Computed values

Compound	Space group	measured	Functional	Result
SrZnNiF$_{6}$	P-31c	-	r2SCAN+U	electron effective mass m$_{n}$* (density of states) 0.92 m₀; CB effective density of states at room temperature 2.2e+19 per cm³; E(next same-spin CB) − E(lowest CB) 0.10 eV; ΔE from CBM to opposite-spin CBM 0.08 eV; hole mass 39 m₀; effective hole mass for density of states calculations 28 m₀
C$_{20}$H$_{26}$FNO$_{2}$	P1	-	r2SCAN+rVV10	mean atomic volume 9 Å³ per atom
C$_{8}$H$_{6}$EuNO$_{8}$	P-1	-	r2SCAN+rVV10	K$_{0}$ 23 GPa
K$_{2}$CaSi$_{4}$O$_{10}$	P-1	-	hybrid DFT (HSE06)	calculated direct band gap 6.23 eV; calculated fundamental gap including spin–orbit effects 6.19 eV
Tl$_{2}$BeSnTe$_{4}$	I-42m	-	r2SCAN+rVV10	electron effective mass in the ab plane 0.32 m₀; electron effective mass along c 0.33 m₀
Ba3Pt7In2	R-3m	-	DFT (r2SCAN)	average Bader volume of Ba 23.2 Å^3; average Bader volume of Pt 22.4 Å^3; average Bader volume of In 16.4 Å^3
Ba$_{5}$Ga$_{6}$	Cmmm	-	DFT (r2SCAN)	ΔH$_{f}$ -0.5 eV per atom
BaDyFe4O7	P21	-	r2SCAN+U	total magnetization excluding 4f moments 1 μB per formula unit; magnetization μ₀M without 4f moments 0.064 T
Sn3Te2S2	C2/m	-	hybrid DFT (HSE06)	calculated band-gap energy 0.0 eV
gillespite-type CaCrSi$_{4}$O$_{10}$	-	-	r2SCAN+U	largest on-site spin moment (sphere-integrated) 3.02 μ_B; total energy of the lowest non-AM ordering minus that of the lowest AM ordering -0.2 meV per magnetic atom
CaSn(PO4)2	C2/m	-	DFT (r2SCAN)	K$_{0}$ 78 GPa
V$_{6}$CP$_{2}$	C2/m	-	DFT (r2SCAN)	V 3d electron count per atom (filled states) 4.0; occupied V 3d band center relative to the Fermi level -2.32 eV; C 2p electron count per atom (filled states) 3.3; occupied C 2p band center relative to the Fermi level -4.57 eV; P 3p electron count per atom (filled states) 3.7; occupied P 3p band center relative to the Fermi level -5.14 eV
alpha-MnTe	P6$_{3}$/mmc	density = 6.14 g/cm³ (α, NiAs type, from older lattice constants, X-ray lattice constants), bulk modulus = 54 GPa; MnTe (F-43m): Young's modulus = 34 GPa (film, nanoindentation on the)	DFT (r2SCAN)	modulus of rigidity 25.0 GPa; Young modulus 65.0 GPa; Poisson's ratio 0.30; theoretical density 6.19 g/cc; bulk modulus under hydrostatic loading 54.1 GPa; Ranganathan–Ostoja-Starzewski anisotropy index 0.03
La$_{2}$Au$_{2}$In$_{3}$	C2/m	-	DFT (r2SCAN)	average Bader volume of La 23.8 Å^3; average Bader volume of Au 28.1 Å^3; average Bader volume of In 24.7 Å^3
MgRh$_{4}$Sn$_{3}$	I4/mmm	-	DFT (r2SCAN)	D(E$_{F}$) 0.44 per eV per atom
CsBaMnS$_{4}$	P2$_{1}$/m	-	r2SCAN+rVV10	Curie point 20 K; magnetic ordering temperature in the mean-field approximation 38 K; Curie-Weiss temperature θ$_{CW}$ 38 K; energy span of the magnon dispersion 24 meV